DFT results

* Na2(OH)Br (P21/m): PBE formation energy per atom -1.4 eV/atom
* rhombohedral B2Be7C3 (R3m): PBE formation energy per atom -0.1 eV/atom
* NaAlGeO4 (Pmc21): r2SCAN formation energy per atom -2.4 eV/atom
* rhombohedral Na5O12U3 (R-3), no spin: r2SCAN formation energy per atom -2.7 eV/atom
* rhombohedral Li2MgMn3O8 (R-3m): r2SCAN+U formation energy per atom -2.2 eV/atom
* orthorhombic Co2Cs3O5 (Ama2): r2SCAN+rVV10 formation energy per atom -1.5 eV/atom
* rhombohedral Cu3K2PSe (R3m): HSE06 formation energy per atom -0.5 eV/atom
* orthorhombic Fe4NiP (Cmcm): r2SCAN formation energy per atom -0.1 eV/atom
* KNaF2 (P4/nmm): r2SCAN0 formation energy per atom -2.9 eV/atom
* orthorhombic CeNi5Si2Sn (Cmcm): r2SCAN formation energy per atom -0.6 eV/atom
* MgRhGe (P4/nmm): r2SCAN formation energy per atom -0.6 eV/atom
* orthorhombic BCsO4Si (Pna21): r2SCAN0 formation energy per atom -2.8 eV/atom
* triclinic Mn2NiO6V (P1): r2SCAN+U+rVV10 formation energy per atom -2.0 eV/atom
* monoclinic CaO15Se7 (Pm): r2SCAN+rVV10 formation energy per atom -1.0 eV/atom
* hexagonal BrHg2N (P63/mmc): r2SCAN+D4 formation energy per atom 0.2 eV/atom; vs experiment: BrHg2N (phase not stated): formation enthalpy = 15 kcal/mol
* tetragonal FeGa3 (P42/mnm): PBE formation energy per atom -0.2 eV/atom; vs experiment: formation enthalpy = -99.2 kJ/mol (powder, 298 K, direct synthesis calorimetry)